DFT results

We ran GGA-PBEsol on GaN(10-10) surface (5.5 Å slab) and found that its electron affinity is 3.89 eV. In the lab, it shows an electron affinity of 4.06 eV ((10-10) face, scanning tunnelling spectroscopy in vacuum).
We ran WC on a (100) film of NbSiAs (about 10 Å thick) and found that its density of states within about 0.2 eV of the Fermi level is 0.490 states/eV per atom.
When a neutral interstitial copper atom in cubic F$_{12}$Mg$_4$NaRb$_3$ (Im-3m, #229) (40-atom cell, chemical potentials of the pure elements) is calculated with GGA-PBEsol (remark: doubtful: it includes the strain energy of another functional's geometry), the defect formation energy is 4.72 eV.
We ran PET-OMat-S (machine-learned potential) on a neutral lithium vacancy in rhombohedral GaLiSe$_2$ (R3m, #160) (28-atom cell, chemical potentials of the pure elements) and found that its defect formation energy is 2.74 eV.
We ran GGA-PBE on the (100) surface of GaAlAs2 (C2) (20.3 Å film) and found that its surface energy is 0.64 J/m2.
When rhombohedral As$_4$Ga$_5$Sb (R3m, #160) is calculated with PET-MAD-S 1.6+D3(BJ) (machine-learned potential), the volume is 23.6 Å³/atom.
We ran r²SCAN on a rhenium dopant on a tungsten site in C15 HfW$_2$ (Fd-3m, #227) (substitution level 1/16) and found that its lattice constant a is 7.574 Å, its mean distance from the doped site to its 6 nearest neighbours is 2.666 Å and its change in volume per atom is -0.465 %.
We ran GGA-PBE on monoclinic Nb$_5$Ti$_2$(110) surface (C2/m, #12) (9.0 Å slab) and found that its mean distance to the nearest neighbour is 2.692 Å, its distance between the film's outermost nuclei is 7.845 Å and its shortest distance between two atoms is 2.638 Å.
We ran GGA-PBE on trigonal Ge$_5$Si$_3$ (P3m1, #156) and found that its lattice constant a is 3.985 Å and its lattice constant c is 13.09 Å.
We ran LDA on a neutral niobium vacancy in hexagonal C$_2$NbSi (P6$_3$mc, #186) (32-atom cell, chemical potentials of the pure elements) and found that its defect formation energy is 3.89 eV.
When the (001) surface of ZrAs2 (Pnma) (13.7 Å film) is calculated with GGA-PBE, the mean distance to the nearest neighbour is 2.680 Å, the distance between the film's outermost nuclei is 12.37 Å and the shortest distance between two atoms is 2.592 Å.
When tetrarooseveltite (AsBiO$_4$) is calculated with GGA-PBE, the volume is 13.2 Å³/atom. When it is measured, the volume is 12.58 Å³/atom (diffraction).
We ran LDA on a sheet of HfSSe (P3m1) (1 layer) (remark: doubtful) and found that its ionization energy is 5.97 eV.
When hexagonal Al$_5$W(10-10) surface (P6$_3$22, #182) (4.2 Å slab) is calculated with LDA, the calculated band gap is 0.00 eV.
When orthorhombic C$_3$Nb$_2$Ta (Immm, #71) is calculated with GGA-PBE, the volume is 11.2 Å³/atom.
We ran GGA-PBE on the (101) surface of Ca3Cu2O4Cl2 (I4/mmm) (3.8 Å film) and found that its mean distance to the nearest neighbour is 2.183 Å, its distance between the film's outermost nuclei is 3.695 Å and its shortest distance between two atoms is 1.925 Å.
We ran GGA-PBEsol on orthorhombic B$_2$FeMn(100) surface (Pmn2$_1$, #31) (4.4 Å slab) and found that its mean distance to the nearest neighbour is 1.922 Å, its distance between the film's outermost nuclei is 2.941 Å and its shortest distance between two atoms is 1.761 Å.
We ran MACE-MPA-0 (machine-learned potential) on an arsenic dopant on a sulfur site in wurtzite CdS (P6$_3$mc, #186) (substitution level 1/24) and found that its substitution energy is 1.45 eV.
When the (010) surface of HfZr2N3 (Pmmn) (4.6 Å film) is calculated with GGA-PBE (remark: doubtful), the density of states within about 0.2 eV of the Fermi level is 0.527 states/eV per atom.
We ran GGA-PBE on rhombohedral F$_4$KLu(11-20) surface (R-3m, #166) (5.9 Å slab) and found that its ionization energy is 7.87 eV.
We ran GGA-PBEsol on hexagonal Mg$_5$Pb(10-10) surface (P-62m, #189) (9.6 Å slab) and found that its work function is 3.52 eV.
We ran GGA-PBE on the neutral oxygen self-interstitial in ilmenite-type LiO$_3$Ta (R-3, #148) (40-atom cell, chemical potentials of the pure elements) and found that its defect formation energy is 1.20 eV.
We ran LDA on a neutral Cl interstitial in rock-salt CsCl (Fm-3m) (32-atom cell) and found that its calculated widest gap near the Fermi level is 4.177 eV and its calculated gap between filled and empty levels is 0.000 eV. Experiment gives undoped CsCl (Pm-3m) a band gap of 8.4 eV (approximate, exciton absorption not clearly separated, optical absorption).
We ran GGA-PBEsol on L10 NiPt (P4/mmm) and found that its net moment is 0.50 μB/atom. As measured, NiPt (disordered, Fm-3m) has a saturation moment per atom of 0.25 μB (disordered, vibrating sample magnetometer).
We ran GGA-PBE on a neutral nitrogen vacancy (site 1 of 6) in trigonal Al$_4$In$_4$N$_{12}$ScY$_3$ (P3m1, #156) (24-atom cell, chemical potentials of the pure elements) (remark: doubtful: it includes the strain energy of another functional's geometry) and found that its defect formation energy is 3.69 eV.
We ran GGA-PBEsol on the (010) surface of GeSi3 (Imm2) (19.2 Å film, hydrogen-capped) and found that its electron affinity is 3.91 eV.
When hcp Gd(0001) surface (5.8 Å slab) is calculated with WC (remark: doubtful), the density of states within about 0.2 eV of the Fermi level is 3.040 states/eV per atom and the spin polarisation near the Fermi level is -39.42 %.
When the (100) surface of WMoN (I-4m2) (4.2 Å film) is calculated with GGA-PBEsol, the surface energy is 2.23 J/m2.
We ran PET-OMAD-S (machine-learned potential) on the (110) surface of TaVC2 (P4/mmm) (8.6 Å film) and found that its surface energy is 1.42 J/m2.
When monoclinic NbO$_5$Ta (Cm, #8) is calculated with rSCAN (remark: doubtful: it includes the strain energy of another functional's geometry), the energy of mixing from Ta2O5 and Nb2O5 in the C2/m structure is 2.630 meV/atom.
We ran MACE-MPA-0 (machine-learned potential) on AlN(10-10) surface (13.6 Å slab) and found that its surface energy is 2.01 J/m2.
We ran PBE+D3(BJ) on trigonal CGeSi$_2$(11-20) surface (P3m1, #156) (5.2 Å slab) and found that its work function is 4.69 eV.